Crystal & Symmetry & System & Method & Remark & Result & lab value \\
\hline
trigonal SnTaSe4 & P-3m1 & neutral native Sn interstitial (Sn_i), 24-atom host supercell, chemical potentials taken from the elemental phases & PBE+D3(BJ) & - & formation energy 0.7 eV & - \\
LiFe6SiGe3 & R3m & - & PW91 & - & net magnetic moment 0.8 μB/atom & - \\
monoclinic NbTaY2O8 & C2 & Hf on the Y site (HfY) (site 2 of 2), substituted fraction x = 1/4 & r2SCAN0 & - & computed widest gap near the Fermi level 4.323 eV; computed gap between filled and empty levels 0.000 eV; net spin moment of the cell 1 μB; largest spin moment on one atom 0.382 μB & - \\
hexagonal SnC & P63mc & neutral C vacancy (VC) (site 2 of 2), periodic cell with 32 atoms & r²SCAN & - & computed gap between filled and empty levels 0.000 eV & - \\
rhombohedral CaSr3Si8 & R32 & neutral native Si interstitial (Si_i), periodic cell with 24 atoms & BLYP & - & computed gap between filled and empty levels 0.000 eV & - \\
rhombohedral ScKO2 & R-3m & (11-20) face, 4.8-Å-thick slab & LDA & - & electron affinity 1.7 eV & - \\
CdZn4Se5 & Cm & - & HSE06@PBE & - & computed widest gap near the Fermi level 1.824 eV; computed gap between filled and empty levels 1.824 eV & Cd0.2Zn0.8Se (alloy, zincblende, F-43m): band gap = 2.37 eV (film, 300 K, spectroscopic ellipsometry) \\
tetragonal NiFe2Mn & P4/mmm & - & MEAM (force field) & - & shear modulus (Hill average) 51.49 GPa; Young's modulus (Hill average) 139.7 GPa; elastic constant C11 254.6 GPa; elastic constant C12 96.04 GPa; elastic constant C13 141.3 GPa; elastic constant C33 194.1 GPa & - \\
rhombohedral InNaF4 & R-3m & - & SevenNet-0 (machine-learned potential) & without LO-TO splitting & highest zone-center phonon frequency 451 cm-1 & - \\
Nb3Cl8 & P-3m1 & sheet, 3 layers & PBE+D3(BJ) & - & work function 4.6 eV & - \\
orthorhombic GeAsSe & Pnna & 2D slab, layer count 2 & rev-vdW-DF2 & - & electron affinity 4.2 eV & - \\
WMoTe4 & Pmn21 & sheet, 2 layers & r2SCAN+rVV10 & - & work function 4.7 eV & - \\
orthorhombic ReMo3S8 & Imm2 & Sb on the S site (SbS) (site 2 of 4), 6.25% Sb substitution & PBE+D3(BJ) & - & lattice constant a 3.154 Å; lattice constant b 24.56 Å; lattice constant c 5.443 Å; mean distance from the doped site to its 3 nearest neighbours 2.756 Å; change in volume per atom 2.263 % & - \\
In4AlAs5 & I-4m2 & - & PET-OMat-S+D3(BJ) (machine-learned potential) & - & elastic constant C44 36.85 GPa; Poisson's ratio (Hill average) 0.292; Vickers hardness (empirical estimate) 4.131 GPa; longitudinal speed of sound in a polycrystal 4.219 km/s; transverse speed of sound in a polycrystal 2.285 km/s; elastic Debye temperature 252.2 K & - \\
CdZn3O4 & P3m1 & neutral Zn vacancy (site 1 of 3), 32-atom cell & PBE & - & mean outward shift of the defect site's first shell of neighbours 0.206 Å; largest shift of a host atom 0.237 Å & - \\
trigonal Al10MoW & P312 & Sn on the Al site (SnAl) (site 5 of 5), substituted fraction x = 1/30 & SevenNet-0 (machine-learned potential) & - & substitution energy 1.0 eV & - \\
sinoite (Si2N2O) & - & (010) face, 8.2-Å-thick slab & r2SCAN+D3(BJ) & - & electron affinity 3.2 eV & - \\
tetragonal SnPbO2 & P4/nmm & 2D slab, layer count 3 & PBE0@PBE & - & computed band gap 2.2 eV & - \\
tetragonal Al3CuNiPt & I4/mmm & neutral Al antisite on the Cu site (AlCu), 24-atom host supercell, chemical potentials taken from the elemental phases & MACE-MPA-0 (machine-learned potential) & - & formation energy 0.8 eV & - \\
trigonal WHfN2 & P-3m1 & (10-10) face, 5.0-Å-thick slab & PBEsol & - & surface energy 0.9 J/m2 & - \\
tetragonal In2NiCo & P4/mmm & - & PBEsol & - & density of states within about 0.4 eV of the Fermi level 0.604 states/eV per atom; spin polarisation near the Fermi level -8.21 %; largest spin moment on one atom 0.578 μB & - \\
monoclinic GeSiN2O & Cc & - & PBEsol+U & - & computed band gap 3.6 eV & - \\
hexagonal MoHfN2 & P-6m2 & (11-20) face, 4.4-Å-thick slab & PBEsol & - & density of states within about 0.2 eV of the Fermi level 0.675 states/eV per atom & - \\
trigonal MoWN2 & P3m1 & - & PBEsol & without LO-TO splitting & highest zone-center phonon frequency 741 cm-1 & - \\